DFT results

defect chalcopyrite MnGa2Se4, under biaxial strain of -1.2% in the (001) plane
functional: B3LYP
volume: 26.6 Å³ per atom
lab value: unstrained MnGa2Se4 (I-4): volume 24.76 Å³/atom (diffraction)

Ga4P3Sb (space group Amm2)
functional: HSE
volume: 22.3 Å³ per atom

Ge5Si3 (space group Pm)
functional: MACE-MPA-0 (machine-learned potential)
volume: 22.2 Å³ per atom

La3CuSnSe7 (space group P6_3), -1.5% uniaxial strain parallel to [11-20]
functional: r²SCAN+rVV10
volume: 26.1 Å³ per atom

B19 TiAu, under biaxial strain of +1% in the (001) plane
functional: rVV10
volume: 17.7 Å³ per atom
lab value: unstrained TiAu (Pm-3m): volume 17.23 Å³/atom (diffraction)

MgVSn (space group P4/nmm), at 4 GPa
functional: r²SCAN
volume: 18.6 Å³ per atom

BaMgGa3 (space group I-4m2)
functional: AM05
volume: 23.1 Å³ per atom

NaAg3Sr2S4 (space group Cm)
functional: PET-OMat-S (machine-learned potential)
volume: 23.1 Å³ per atom

TaAs2 (space group C2/m)
functional: PET-OMAD-S (machine-learned potential)
volume: 17.7 Å³ per atom

Ca2CdSi (space group Fm-3m)
functional: vdW-DF-cx
volume: 24.2 Å³ per atom

Sr2Ag (space group I4/mmm)
functional: LDA
volume: 33.8 Å³ per atom

AlPS4 (space group I-4), under biaxial strain of +1.5% in the (001) plane
functional: PET-OMat-S (machine-learned potential)
volume: 24.1 Å³ per atom
lab value: unstrained AlPS4 (P222): volume 23.99 Å³/atom (diffraction)

Ag4CuIn (space group P3m1)
functional: SevenNet-0 (machine-learned potential)
volume: 18.0 Å³ per atom

thortveitite-type Lu2Si2O7, under biaxial strain of -3% in the (100) plane
functional: PBEsol+D3(BJ)
volume: 11.9 Å³ per atom
lab value: unstrained Lu2Si2O7 (C2/m): volume 12.51 Å³/atom (293 K, diffraction)

Pb2HfSe4 (space group I4/mmm)
functional: r²SCAN+SOC
volume: 29.0 Å³ per atom

Co2P2O7 (space group C2/m)
functional: r²SCAN+rVV10
volume: 10.7 Å³ per atom
lab value: volume 11.36 Å³/atom (298 K, diffraction)

marcasite-type RuN2, +4.5% uniaxial strain parallel to [001]
functional: PET-OMAD-S (machine-learned potential)
volume: 9.0 Å³ per atom

LaCaCu2Ga2 (space group P-3m1)
functional: vdW-DF3-opt1
volume: 20.7 Å³ per atom

NbMoRhAl5 (space group Pmm2)
functional: GGA-PBEsol
volume: 15.0 Å³ per atom

Ca8AgAu3 (space group P422)
functional: PET-MAD-S 1.6 (machine-learned potential)
volume: 29.8 Å³ per atom

GaO (space group Immm), P = 8 GPa
functional: PET-OMAD-S (machine-learned potential)
volume: 12.5 Å³ per atom

SrMg2Zn2 (space group C2/m)
functional: BEEF-vdW
volume: 25.9 Å³ per atom

Ga4PAs3 (space group P-4m2)
functional: r²SCAN
volume: 22.1 Å³ per atom

Zr6ScGa2P3 (space group C2/m)
functional: r²SCAN
volume: 20.4 Å³ per atom

ZnLi3 (space group Pm-3m)
functional: MS2
volume: 16.2 Å³ per atom

VB3 (space group R-3m)
functional: BLYP
volume: 8.8 Å³ per atom

Na2HgSiTe4 (space group I-42m)
functional: HISS
volume: 35.1 Å³ per atom

LaFeF6 (space group Fm-3m), under biaxial strain of -1.6% in the (110) plane
functional: HSE
volume: 19.1 Å³ per atom

NaLi3Be2Te4 (space group Cm)
functional: r²SCAN
volume: 23.3 Å³ per atom

anti-CdI2-type Ti2O
functional: PET-OMAD-S (machine-learned potential)
volume: 11.9 Å³ per atom

HfZrSe2Te2 (space group P3m1)
functional: vdW-DF3-opt2
volume: 27.7 Å³ per atom

Ta5Mo (space group Cmmm)
functional: EAM (force field)
volume: 17.6 Å³ per atom